CaZnO2 in Pnma, #62 was studied in r²SCAN+rVV10, where its V/N equals 12 Å³ per atom.
Within rev-vdW-DF2, Sr2Bi2Te5 in P-3m1 is found to have a V/N of 36 Å³ per atom.
CoNi2 in Immm, #71 was studied in r²SCAN, where its V/N equals 11 Å³ per atom.
Within r²SCAN, rhombohedral Gd2Co7 is found to have a V/N of 15 Å³ per atom. In experiments on it, the volume is 14.70 Å³/atom (diffraction).